First-principles data

Calculations on AsAlNSb in P3m1 with DFT (PBEsol) yield a heat of formation of 0.38 eV/atom.
Calculations on RbSnBr<sub>2</sub>I in P4/mmm with PET-OMAD-S (machine-learned potential) yield a minimum optical phonon frequency ω<sub>min</sub> at the Γ point (imaginary modes negative) of -43.77 cm-1.
Calculations on Tl<sub>2</sub>GeCl<sub>3</sub>I<sub>3</sub> in R3m with rev-vdW-DF2 yield a volume per atom of 32.5 A^3/atom.
Calculations on In<sub>4</sub>Sb<sub>3</sub>P in P-43m with PBEsol+SOC yield a computed VBM–CBM gap of 0.00 eV.
Calculations on tetragonal potassium hydrogen fluoride (+0.75% axial strain in the [110] direction) with DFT (PBEsol) yield a minimum optical phonon frequency ω<sub>min</sub> at the Γ point (imaginary modes negative) of 101.6 cm-1, an average ε<sub>∞</sub> of 1.936 and a directionally averaged long-wavelength refractive index of 1.391. In the lab, unstrained KHF2 (I4/mcm) shows a refractive index of 1.342 (single crystal, at 589 nm, along c).
Calculations on RuAl2 in I4/mmm with DFT-LDA yield a minimum optical phonon frequency ω<sub>min</sub> at the Γ point (imaginary modes negative) of 256.3 cm-1.
Calculations on InGaNAs in Pmm2 with MACE-MPA-0 (machine-learned potential) (remark: doubtful: it relaxed to a cell whose proportions differ from the given one's by over 8%; without LO-TO splitting) yield a highest phonon wavenumber at q = 0 (without LO–TO splitting) of 419 cm-1.
With r2SCANh, we obtain for Sc<sub>2</sub>TaNbO<sub>8</sub> in P2 (-0.75% axial strain in the [001] direction) a computed direct gap E<sub>g</sub>,dir of 5.076 eV.
Calculations on HfZr<sub>2</sub>TiO<sub>8</sub> in Cm (+1.5% axial strain in the [100] direction) with DFT (PBE) yield a length of lattice vector a of 11.37 Å, a unit cell dimension b of 3.958 Å, a cell parameter along the c axis of 7.890 Å, a crystal density of 5.389 g/cc, a ⟨d<sub>NN</sub>⟩ of 2.017 Å and a shortest O nearest-neighbour distance of 1.923 Å.
With LAK, we obtain for a free-standing 2D crystal of TiSn<sub>2</sub>Se<sub>6</sub> (uniaxial strain of +1.5% parallel to the shortest primitive vector) an electron affinity (EA) of 5.58 eV.
Calculations on TaIrCo<sub>2</sub> in P4/mmm with DFT (PBEsol) yield a volume per atom of 12.7 A^3/atom.
Calculations on Hg<sub>3</sub>SeTe<sub>2</sub> in C222 with PET-OMat-S (machine-learned potential) yield a heat of formation of -0.17 eV/atom.
Calculations on Cs4TiSe4 in P-43m with DFT (PBEsol) yield a volume per atom of 39.4 A^3/atom.
With DFT (PBEsol), we obtain for low cristobalite (silicon dioxide) ((001)-plane biaxial strain: +3.6%) a length of lattice vector a of 5.229 Å, a cell parameter along the c axis of 7.136 Å, a crystal density of 2.046 g/cc, a ⟨d<sub>NN</sub>⟩ of 1.618 Å, a shortest Si nearest-neighbour distance of 1.618 Å and a longest Si bond length in the first coordination shell of 1.619 Å. When unstrained SiO2 (low cristobalite, P41212) is measured, the density is 2.3 g/cm³ (296 K). When unstrained SiO2 (low-cristobalite, P41212) is measured, a = 4.973, c = 6.95 Å (X-ray diffraction).
Calculations on GaAlO3 in R-3 (+2.4% uniaxial strain along [0001]) with DFT (PBE) yield a length of lattice vector a of 4.912 Å, a cell parameter along the c axis of 13.73 Å, a crystal density of 5.025 g/cc, a ⟨d<sub>NN</sub>⟩ of 1.906 Å, a shortest Ga nearest-neighbour distance of 1.941 Å and a longest Ga bond length in the first coordination shell of 2.148 Å.
Calculations on SrPbF4 in P4/nmm with PBE+D3(BJ) yield a crystal density of 6.171 g/cc, a ⟨d<sub>NN</sub>⟩ of 2.350 Å, a length of lattice vector a of 4.524 Å, a cell parameter along the c axis of 9.751 Å and an average distance from the Sr site to its 4 nearest neighbors of 2.506 Å.
Calculations on Cs<sub>2</sub>LiBiCl<sub>6</sub> in P4/mmm with DFT-LDA yield a volume per atom of 28.8 A^3/atom.
Calculations on GaAlPSb in P3m1 with MACE-MPA-0 (machine-learned potential) yield an elastic constant C<sub>44</sub> of 27.19 GPa.
Calculations on CdZnIn<sub>4</sub>O<sub>8</sub> in F-43m (+1.5% strain along [001], no Poisson relaxation) with MACE-MPA-0 (machine-learned potential) yield an energy relative to the unstrained structure of 1.741 meV atom⁻¹ and an axial stress under uniaxial loading (tensile positive) of 2.631 GPa.
With SevenNet-l3i5 (machine-learned potential), we obtain for C5Si7 in P3m1 a heat of formation of 0.40 eV/atom.
Calculations on V<sub>3</sub>PtSi<sub>4</sub> in Pm with DFT (r2SCAN) yield a DOS near E<sub>F</sub> (about ±0.2 eV) of 0.537 states/eV per atom, a spin polarisation in the vicinity of the Fermi level of -40.70 % and a largest on-site spin moment of 1.287 Bohr magnetons.
With SCAN, we obtain for LaCoAl4 in Pmma (-2.4% uniaxial strain along [001]) (remark: doubtful: it includes the strain energy of another functional's geometry) an energy relative to the unstrained structure of 8.020 meV atom⁻¹.
Calculations on Sr2FeCoO6 in Fm-3m with DFT (PBEsol) yield a magnetic moment per atom of 0.58 μB per atom. When SrFe0.5Co0.5O3 (alloy, Pm-3m) is measured, the saturation moment per atom is 0.604 μB.
With SevenNet-0 (machine-learned potential), we obtain for LaScSi<sub>2</sub>O<sub>7</sub> in C2 (under 8 GPa) a volume per atom of 12.3 A^3/atom.